Calculated properties

According to PBEsol, Cu3TmBa2O6 [P4/mmm] has a formation energy of -1.89 eV/atom.
At the PBEsol level, Cu2AgPt [P4/mmm] shows a formation energy of -0.05 eV/atom.
At the rVV10 level, a 2D sheet of PtSn2S6 [C2/m] (1L nanosheet) shows a formation energy of -0.42 eV/atom.
According to PET-OMAD-S (machine-learned potential), BiBaLi [P4/nmm] has a formation energy of -0.88 eV/atom.
According to PBEsol, TaNO [I41md] has a formation energy of -1.93 eV/atom.
According to PBEsol, In2CuNiPd [P3m1] has a formation energy of -0.15 eV/atom.
At the r²SCAN level, InAl3Ru4Mg8 [Imm2] shows a formation energy of -0.19 eV/atom.
At the LDA level, auricupride (Cu3Au) shows a formation energy of -0.02 eV/atom. Experiment gives Cu3Au (Pm-3m) a formation enthalpy of -28.45 kJ/mol, or -0.07372 eV/atom (quoted from Orr).
At the PBEsol level, SnBe2GeP4 [I-4] shows a formation energy of -0.25 eV/atom.
According to SevenNet-l3i5+D3(BJ) (machine-learned potential), a sheet of Ga2Te5 [Cmc21] (1 layer) has a formation energy of -0.12 eV/atom.
At the PBEsol level, Mg4Sr [I4/m] shows a formation energy of -0.01 eV/atom.
At the PBEsol level, Hf3Co2Ge4 [C2/m] shows a formation energy of -0.61 eV/atom.
According to r²SCAN, PbNi9Ge2 [P-3m1] has a formation energy of -0.07 eV/atom.
At the PBEsol level, Sc8C2TeSeS2 [C2/m] shows a formation energy of -1.12 eV/atom.
According to PET-OMat-S (machine-learned potential), InAuSr [Pnma] has a formation energy of -0.67 eV/atom.
At the BEEF-vdW level, AlIn6Mg5 [Immm] (remark: doubtful: it includes the strain energy of another functional's geometry) shows a formation energy of -0.01 eV/atom.